At the HSE06 level, Ba₃In₂O₆ in I4/mmm, tetragonal (+3% shear, axes [110] and [001]) shows a theoretical band gap of 2.15 eV. As measured, unstrained Ba3In2O6 (tetragonal, I4/mmm) has a band gap of 2.8 eV (powder). According to vdW-DF-cx, titanium nitride bromide (TiNBr) in R3̄m, rhombohedral (under uniaxial strain of -2% in the [112̄0] direction) has a theoretical band gap of 0.51 eV.